Formula, Space group, System, Method, Volume [Å³ per atom], experimental value
silver zinc phosphate, I-4, biaxially strained by -0.8% in the (001) plane, r2SCAN+D3(BJ), 14.0, "unstrained AgZnPO4 (P21/c): volume 14.08 Å³/atom (296 K, diffraction)"